Calculated properties

La2TaNbN4O2 in Pm was studied in HLE16 (remark: doubtful), where its mean electron effective mass equals 4.55 electron masses. Within rev-vdW-DF2, HgCl2 in P-3m1 (remark: doubtful: two programs disagree under rev-vdW-DF2) is found to have a volume of 25.9 Å³ per atom. As measured, HgCl2 (Pnma) has a volume of 27.37 Å³/atom (diffraction). Within EAM (force field), TaCo4Cu in F-43m (+4.5% biaxial strain in the (001) plane) is found to have an energy relative to the unstrained cell of 27.16 meV/atom and a mean in-plane stress, positive in tension of 7.017 GPa. Within HSE06, mercury tetraborate in Cmcm is found to have a calculated band gap of 4.77 eV. Within PET-OMat-S (machine-learned potential), HgZnS2 in P63mc is found to have a lowest optical phonon at the zone centre (negative if imaginary) of 25.55 cm⁻¹. Within MACE-MPA-0 (machine-learned potential), CsCl-type cobalt monosilicide in Pm-3m (-1.5% biaxial strain in the (001) plane) is found to have a volume of 10.4 Å³ per atom. HgB2C8N8 in P-3m1 was studied in r2SCAN+rVV10, where its mean electron effective mass equals 1.39 electron masses. NbSi5C6 in P-4m2 was studied in PBEsol, where its lowest optical phonon at the zone centre (negative if imaginary) equals 114.4 cm⁻¹.